{"formula": "KRb3Sr4Bi4", "sg": "I4mm", "case": "+3.6% biaxial strain in the (001) plane", "xc": "HSE06", "volume per atom [A^3/atom]": 50}
{"formula": "B4PAsSb2", "sg": "Amm2, no. 38", "xc": "PBEsol", "volume per atom [A^3/atom]": 15}
{"formula": "IrTaSi", "sg": "F-43m, no. 216", "observed": "IrTaSi (Pnma): volume 14.64 Å³/atom (diffraction)", "xc": "r²SCAN", "volume per atom [A^3/atom]": 17}
{"formula": "Cd3Zn3S2Te4", "sg": "Cm", "case": "+1.5% biaxial strain in the (001) plane", "xc": "r²SCAN", "volume per atom [A^3/atom]": 29}
{"formula": "ZrTiN2", "sg": "C2/m", "xc": "HSE06", "volume per atom [A^3/atom]": 11}
{"formula": "CrB-type TaB", "case": "+1.6% (001) biaxial strain", "observed": "unstrained TaB (Cmcm): volume 11.21 Å³/atom (diffraction)", "xc": "HSEsol", "volume per atom [A^3/atom]": 11}
{"formula": "Cd2BaCs2O4", "sg": "C2/m, no. 12", "xc": "MACE-MPA-0+D3(BJ) (machine-learned potential)", "volume per atom [A^3/atom]": 23}
{"formula": "ZnRb2Br4", "sg": "I4/mmm, no. 139", "observed": "ZnRb2Br4 (Pna21): volume 35.64 Å³/atom (diffraction)", "xc": "LDA", "volume per atom [A^3/atom]": 30}
{"formula": "CuGaI4", "sg": "I-4", "case": "at 1 GPa", "observed": "CuGaI4 (I-4) at ambient pressure: volume 35.91 Å³/atom (diffraction)", "xc": "HSE06", "volume per atom [A^3/atom]": 36}
{"formula": "CaLi2Na2P2", "sg": "R-3m, no. 166", "xc": "PET-OMAD-S+D3(BJ) (machine-learned potential)", "volume per atom [A^3/atom]": 18}
{"formula": "Ru2Si3", "sg": "I4/mmm, no. 139", "observed": "Ru2Si3 (P-4c2): volume 13.47 Å³/atom (diffraction)", "xc": "MACE-MPA-0 (machine-learned potential)", "volume per atom [A^3/atom]": 13}
{"formula": "2H-TaS2", "observed": "volume 19.18 Å³/atom (diffraction)", "xc": "HSE06+D3(BJ)", "volume per atom [A^3/atom]": 18}
{"formula": "AlIrRuHf", "sg": "F-43m, no. 216", "case": "+2% uniaxial deformation along [111]", "xc": "MACE-MPA-0 (machine-learned potential)", "volume per atom [A^3/atom]": 16}
{"formula": "Pd3Pt", "sg": "Pmm2, no. 25", "xc": "PET-OMAD-S (machine-learned potential)", "volume per atom [A^3/atom]": 15}
{"formula": "AlO", "sg": "Immm, no. 71", "xc": "HSE06", "volume per atom [A^3/atom]": 13}
{"formula": "SnSiS4", "sg": "I-4", "xc": "r²SCAN", "volume per atom [A^3/atom]": 26}
{"formula": "In2Al5Sb4As3", "sg": "R3m", "case": "at 1 GPa", "xc": "r²SCAN", "volume per atom [A^3/atom]": 28}
{"formula": "GaCo2Nb2Sb", "sg": "I-42d, no. 122", "xc": "r²SCAN", "volume per atom [A^3/atom]": 16}
{"formula": "In2ScYN4", "sg": "P4mm, no. 99", "case": "-1% uniaxial deformation along [001]", "xc": "r²SCAN", "volume per atom [A^3/atom]": 13}
{"formula": "Ga2SSe2", "sg": "Imm2, no. 44", "case": "+2% (001) biaxial strain", "xc": "LDA", "volume per atom [A^3/atom]": 23}
{"formula": "ordered InP0.5Sb0.5", "sg": "I-42d, no. 122", "xc": "BEEF-vdW", "volume per atom [A^3/atom]": 32}
{"formula": "In2Ba", "sg": "Fd-3m, no. 227", "xc": "r²SCAN", "volume per atom [A^3/atom]": 31}
{"formula": "Ni2Ti", "sg": "Fd-3m, no. 227", "case": "-1.6% uniaxial deformation along [001]", "xc": "HSE06", "volume per atom [A^3/atom]": 12}
{"formula": "SrRbH2F", "sg": "P4/mmm, no. 123", "xc": "HSE06", "volume per atom [A^3/atom]": 22}